Simulation summary

| Crystal | Symmetry | Case | Theory | Remark | Highest zone-center phonon frequency [cm-1] | experiment |
|---|---|---|---|---|---|---|
| cubic RbPbCl3 | No. 221 | P = 2 GPa | GGA-PBE | without LO-TO splitting | 176 | - |
| cubic PtGe | No. 216 | - | revTPSS | without LO-TO splitting | 234 | - |
| monoclinic Ag3Pd3Sn2 | No. 6 | - | MACE-MPA-0 (machine-learned potential) | doubtful: it relaxed to a cell whose proportions differ from the given one's by over 8%; without LO-TO splitting | 153 | - |
| tetragonal CsPbBr2Cl | No. 123 | +1% (110) biaxial strain | PET-MAD-S 1.6 (machine-learned potential) | without LO-TO splitting | 113 | - |
| InGa3TeSe3 | P3m1 | -0.75% biaxial strain in the (0001) plane | r2SCAN+rVV10 | without LO-TO splitting | 300 | - |
| 3C-SiC | F-43m | -1% uniaxial strain along [001] | GGA-PBE | without LO-TO splitting | 780 | unstrained SiC (3C (zinc blende), F-43m): highest zone-centre phonon = 797.5 cm⁻¹ (292 K, FTIR reflectance) |
| monoclinic Sc5YN6 | No. 12 | - | GGA-PBEsol | without LO-TO splitting | 651 | - |
| orthorhombic PdPt5GeSi5 | No. 25 | - | MACE-MPA-0 (machine-learned potential) | without LO-TO splitting | 370 | - |
| wurtzite BeO | No. 186 | - | r²SCAN | without LO-TO splitting | 890 | highest zone-centre phonon = 1097 cm⁻¹ (bromellite, Raman) |
| tetragonal ScTaO4 | No. 115 | - | r2SCAN+D3(BJ) | without LO-TO splitting | 696 | - |
| rhombohedral ScTlSe2 | No. 166 | uniaxially strained by -3.6% along [0001], zero transverse strain | GGA-PBE | without LO-TO splitting | 259 | - |
| rhombohedral FePtNi2 | No. 166 | - | EAM (force field) | without LO-TO splitting | 291 | - |
| cubic PdAu | No. 221 | - | EAM (force field) | without LO-TO splitting | 147 | - |
| delta-WN | P-6m2 | - | r²SCAN | without LO-TO splitting | 478 | - |
| trigonal PbZnSSe | No. 156 | - | DFT-LDA | without LO-TO splitting | 287 | - |
| AgAlO2 | Pna21 | +1.2% biaxial strain in the (010) plane | GGA-PBEsol | without LO-TO splitting | 838 | unstrained AgAlO2 (3-layer polytype, R-3m): highest zone-centre phonon = 711 cm⁻¹ (powder, Raman) |
| monoclinic GeSi2 | No. 12 | +2.4% uniaxial deformation along [100] | GFN1-xTB (tight binding) | without LO-TO splitting | 427 | - |
| 2H-CuGaO2 | - | +1.6% (0001) biaxial strain | MACE-MPA-0+D3(BJ) (machine-learned potential) | without LO-TO splitting | 680 | unstrained CuGaO2 (rhombohedral delafossite, R-3m): highest zone-centre phonon = 729 cm⁻¹ (Raman spectroscopy) |
| alpha-LiAlO2 | R-3m | - | GGA-PBEsol | without LO-TO splitting | 714 | - |
| trigonal ZrTe2 | No. 164 | +2% (0001) biaxial strain | DFT-LDA | without LO-TO splitting | 216 | - |
| cubic BaSrZr2O6 | No. 225 | - | SevenNet-l3i5 (machine-learned potential) | without LO-TO splitting | 813 | - |
| TaS2 | - | sheet | GGA-PBE | without LO-TO splitting | 364 | - |
| monoclinic ReMoO6 | No. 11 | - | PET-MAD-S 1.6 (machine-learned potential) | without LO-TO splitting | 929 | - |
| In2TeSe | - | 2D slab | CHGNet 0.3.0+D3(BJ) (machine-learned potential) | without LO-TO splitting | 168 | - |